Calculated properties

In the lab, ZnTe (zincblende, F-43m) shows a band gap of 2.3 eV.
Q: What does DFT (PBEsol) give for zinc telluride in R3m, No. 160?
A: The calculated direct band gap is 1.259 eV.

Q: What does HISS+SOC give for Hf2 O7 Pb2 Sr1 in I4/mmm, No. 139?
A: The calculated direct band gap is 3.684 eV.

In the lab, unstrained Sr2SnO4 (Cmce) shows an optical gap of 4.6 eV (roughly, at an unstated temperature, by optical absorption).
Q: What does DD-RSH-CAM give for Sr2SnO4 in Cmce (-3% biaxial strain in the (100) plane, other dimensions held)?
A: The calculated direct band gap is 7.070 eV.

Q: What does HSE06 hybrid DFT give for S3 Sn2 Sr1 in P-3m1, No. 164?
A: The calculated direct band gap is 1.000 eV.

Task: estimate the HSE06 hybrid DFT result for Br6 Ge2 Pb1 in C2/m, No. 12.
Answer: calculated direct band gap 4.152 eV

Experimentally, unstrained CdS (β, zincblende, F-43m) has a band gap of 2.5 eV.
Q: What does LDA+SOC give for zinc-blende CdS in F-43m (-2% uniaxial strain along [110])?
A: The calculated direct band gap is 0.768 eV.

Task: estimate the WC result for ordered Si0.5Sn0.5 in P-6m2, No. 187 (at 1.5 gigapascals) (remark: doubtful: the gap is so narrow that the bands may be crossed or inverted).
Answer: calculated direct band gap 0.140 eV

Task: estimate the BEEF-vdW result for Cu4Hg2SiGeS8 in Pm.
Answer: calculated direct band gap 0.424 eV

Task: estimate the HSE06 hybrid DFT result for distrontium silicate in I4/mmm, No. 139.
Answer: calculated direct band gap 6.240 eV

Q: What does HISS give for HfZrNiS4 in Cm (+2% biaxial strain in the (001) plane)?
A: The calculated direct band gap is 1.301 eV, the strain energy is 7.456 meV/atom and the ⟨σ_∥⟩ (tension positive) is 2.986 GPa.

Task: estimate the N12-SX result for MgZrSe2 in P63/mmc.
Answer: calculated direct band gap 1.297 eV

Task: estimate the r2SCAN50+SOC result for La2Pd2O5 in P42/m.
Answer: calculated direct band gap 6.659 eV

Measurements on unstrained Mg2SiO4 (forsterite, Pnma) find a band gap of 8.7 eV (300 K, normal-incidence specular reflectance).
Task: estimate the HSE06 hybrid DFT result for γ-dimagnesium silicate (under biaxial strain of +3% in the (110) plane).
Answer: calculated direct band gap 6.322 eV

As measured, unstrained AgInTe2 (I-42d) has a smallest direct gap of 1.12 eV (300 K, absorption).
Q: What does TASK give for AgInTe2 in I-42d (-1.6% biaxial strain in the (100) plane)?
A: The calculated direct band gap is 1.081 eV.

Measurements on RbI (Fm-3m) find a band gap of 6.1 eV (rocksalt).
Q: What does DFT-LDA give for B1 rubidium iodide?
A: The calculated direct band gap is 3.748 eV.

Q: What does DD-r2SCANH give for As3 Sc1 Se6 in R3m, No. 160?
A: The calculated direct band gap is 1.038 eV.

Q: What does HISS give for Ga1 H5 K2 in P4/mmm, No. 123?
A: The calculated direct band gap is 2.889 eV, the harmonic average of the effective mass of holes over crystal directions is 0.743 m_e, the Voigt–Reuss–Hill shear modulus is 15.11 GPa, the E_Hill is 36.74 GPa, the elastic constant C11 is 44.16 GPa and the elastic constant C12 is 1.40 GPa.

As measured, ScVO4 (I41/amd) has an optical gap of 3.49 eV (77 K, lowest band of the luminescence excitation spectrum).
Q: What does evGW@r2SCAN give for zircon-type scandium orthovanadate?
A: The calculated direct band gap is 5.507 eV.

Q: What does rev-vdW-DF2 give for Be1 S4 Zn3 in R3m, No. 160 (+2.4% [1-100] uniaxial strain)?
A: The calculated direct band gap is 2.402 eV.

Experiment gives unstrained InN (zincblende, F-43m) a band gap of 0.61 eV (direct).
Q: What does HSE06 hybrid DFT give for cubic indium(III) nitride (under biaxial strain of +1.6% in the (001) plane)?
A: The calculated direct band gap is 0.415 eV.

Q: What does r2SCAN+rVV10+SOC give for ordered CdSe0.5Te0.5 in P3m1, No. 156?
A: The calculated direct band gap is 0.385 eV.

Task: estimate the AM05 result for InPO4 in I41/amd.
Answer: calculated direct band gap 3.221 eV

Q: What does HSE06 hybrid DFT give for Bi1 K1 Li6 O6 in R-3m, No. 166?
A: The calculated direct band gap is 3.328 eV.

Q: What does HSE06 hybrid DFT give for Ba1 Br1 Lu1 O6 in P312, No. 149?
A: The calculated direct band gap is 2.937 eV.